C7H5Cl2N3 (P-1): theory against experiment

Volume
- lab: 12.05 Å³/atom (100 K, diffraction)
- calculated, r²SCAN+rVV10: 11.57 Å³/atom